LDA gives Bi1 Mn1 O3 [No. 160] (remark: doubtful: it includes the strain energy of another functional's geometry) a formation energy of -1.59 eV/atom.

LDA gives O4 Si1 Sn1 [No. 65] (+2.4% biaxial strain in the (001) plane) an energy relative to the unstrained cell of 14.23 meV/atom and a mean in-plane stress, positive in tension of 9.244 GPa.

PBEsol predicts that PtCuNi [F-43m] has a density of states within about 0.2 eV of the Fermi level of 1.476 states/eV per atom, a mean Fermi velocity of 1.674 10⁵ m/s, a spin polarisation near the Fermi level of -71.41 % and a largest spin moment on one atom of 0.652 μB.

PBE gives LaTi2TaO8 [I-4m2] a volume of 13.4 Å³/atom.

GW (G0W0 from LDA) predicts that S1 Se1 Zn2 [No. 156] (-4.5% biaxial strain in the (0001) plane) has a calculated band gap of 1.99 eV.

PBE predicts that La1 Lu1 Nb2 O8 [No. 5] (remark: doubtful) has a mean electron effective mass of 1.62 m_e.

PW91 gives Al1 Ga2 N3 [No. 156] (P3m1 order with 33% unlike pairs) a calculated band gap of 2.48 eV. As measured, Al1 Ga2 N3 (alloy, P63mc) has a band gap of 4.09 eV (film, photoluminescence peak).

SevenNet-l3i5 (machine-learned potential) gives Nb1 O4 Sn1 [No. 166] a formation energy of -1.88 eV/atom.

MEAM (force field) gives Ni1 Ti1 [No. 123] a volume of 13.1 Å³/atom. Experimentally, Ni1 Ti1 (P21/m) has a volume of 13.73 Å³/atom (diffraction).

MACE-MPA-0 (machine-learned potential) predicts that lonsdaleite Ge (started as lonsdaleite) has a bulk modulus of 77 GPa. As measured, Ge (phase not stated) has a bulk modulus of 75.4 GPa (273 K, cubic, from single-crystal elastic constants).

RPBE gives Ga2 In2 Se1 Te3 [No. 42] (-1.5% biaxial strain in the (100) plane) (remark: doubtful: the gap is so narrow that the bands may be inverted) a mean electron effective mass of 0.19 m_e.

WC gives Ga2 La1 Pt3 [No. 191] (+2% biaxial strain in the (0001) plane) a volume of 18.6 Å³/atom.

PBE+D3(BJ) gives S2 Se2 Ti1 W1 [No. 8] a mean distance from the Ti site to its 6 nearest neighbours of 2.478 Å.

r2SCAN gives Co1 Ge1 Pt1 Si1 [No. 4] (+2.4% uniaxial strain along [100]) a density of states within about 0.2 eV of the Fermi level of 0.433 states/eV per atom, an energy relative to the unstrained cell of 2.545 meV/atom and a uniaxial stress, positive in tension of 2.574 GPa.

SCAN predicts that Ag1 Bi2 In1 [No. 187] (remark: doubtful) has a density of states within about 0.2 eV of the Fermi level of 0.532 states/eV per atom.

HSE06 gives Bi1 N2 Sc1 [No. 12] a calculated smallest direct gap of 1.281 eV.